{"formula": "SrCoF4", "sg": "I4/mcm", "xc": "r²SCAN+U shifted to the HSE06 gap", "refractive index at long wavelengths": 1.50, "electronic permittivity": 2.26, "refractive index at 589 nm": 1.51, "birefringence at long wavelengths": 0.004, "birefringence at 589 nm": 0.004, "Abbe number": 75, "experimental value": "SrCoF4 (phase not stated): refractive index = 1.496 (at 589 nm, greatest principal value)"}
{"formula": "scandium monosulfide", "sg": "P63/mmc", "xc": "HSE06", "theoretical band gap [eV]": 0.0, "experimental value": "ScS (Fm-3m): band gap = 0 eV (a metal, no gap)"}
{"formula": "LuThPt2", "sg": "Amm2", "xc": "r2SCAN", "mean Bader charge (Lu) [e]": 1.71, "mean Bader charge (Th) [e]": 1.80, "mean Bader charge (Pt) [e]": -1.75}
{"formula": "RhTi2Se6", "sg": "C2/m", "xc": "r²SCAN+rVV10", "absorption of a small sphere in water (400 to 700 nm) [μm²/μm³]": 11, "absorption of a small sphere in water (700 to 1350 nm) [μm²/μm³]": 4.7}
{"formula": "barium selenate", "sg": "I41/a", "xc": "r2SCAN", "mean electron mass [m_e]": 0.54}
{"formula": "Y4Au3In", "sg": "P4/mmm", "xc": "r2SCAN", "nearest neighbours (Y–Au) [Å]": 3.11, "nearest neighbours (Y–In) [Å]": 3.19}
{"formula": "V6NiIr", "sg": "Pm-3", "xc": "r2SCAN", "shear modulus [GPa]": 113, "Young's modulus [GPa]": 292, "Poisson ratio": 0.29, "density [g/cm³]": 8.90, "hydrostatic bulk modulus [GPa]": 235, "universal anisotropy index": 0.21}
{"formula": "Sr2Al3O6F", "sg": "P-1", "xc": "r2SCAN", "distance to the next valence band [eV]": 0.00}